First-principles data

[PBE+D3(BJ)] 3C-SiC (F-43m), (110) surface, 4.6 Å film, hydrogen-capped: ionization potential = 5.25 eV
[PET-OMAD-S (machine-learned potential)] ordered AlP₀.₈As₀.₂ (Imm2, orthorhombic): bulk modulus B_0 = 79 GPa
[MACE-MPA-0 (machine-learned potential)] cristobalite-type boron arsenate, neutral B_As, 30-site supercell, all Δμ = 0 relative to the elemental phases: ΔE_f = 0.26 eV
[PET-OMat-S+D3(BJ) (machine-learned potential)] ordered MoS₁.₅Te₀.₅ (Cm, monoclinic), isolated sheet, 2L: cleavage energy E_cl = 0.55 J/m^2
[MACE-MPA-0+D3(BJ) (machine-learned potential)] ordered BaTe₀.₂₅Se₀.₇₅ (Pm-3m, cubic): v_t (polycrystal) = 2.161 km/s, Debye temperature Θ_D from the average sound velocity = 213.2 K
[PET-MAD-S 1.6 (machine-learned potential)] GeBiTe₂ (P2/m, monoclinic): lowest Γ-point phonon frequency excluding acoustic modes (imaginary reported as negative) = -83.68 cm-1
[GGA-PBE] MnCuAl₄ (I422, tetragonal): cell length a = 5.931 Å, cell length c = 5.250 Å
[GGA-PBEsol] SnO₂ (tin dioxide) (P3₂21, trigonal): V/N = 16.5 Å3/atom [lab value: SnO2 (P42/mnm): volume 11.97 Å³/atom (diffraction)]